Computed values

LiCd$_{2}$GaTe$_{4}$ in No. 121; DFT (PBEsol); volume: 31.8 Å³ per atom
C$_{10}$H$_{24}$Cu$_{2}$N$_{4}$O$_{8}$ in No. 2, at 0.5 GPa; HSE06+D3(BJ) (remark: not the ground state); volume: 8.2 Å³ per atom [expt.: C10H24Cu2N4O8 (P-1) at ambient pressure: volume = 8.57 Å³/atom (123 K, diffraction)]